BaPdO$_{3}$ (P6$_{3}$/mmc) / r2SCAN / E$_{form}$ -1.64 eV atom⁻¹
Ga$_{2}$Bi$_{2}$S$_{5}$ (P$\bar{3}$m1) / MACE-MPA-0 (machine-learned potential) (remark: doubtful: it includes the strain energy of another functional's geometry) / E$_{form}$ -0.35 eV atom⁻¹
LiH$_{3}$O$_{2}$ (C2/m), -1.5% biaxial strain in the (001) plane / LDA / mean atomic volume 6.7 A^3/atom [experiment: unstrained LiH3O2 (C2/m): volume 7.59 Å³/atom (diffraction)]
Ti2AlO (P63/mmc) / HSE06 / mean atomic volume 12.6 A^3/atom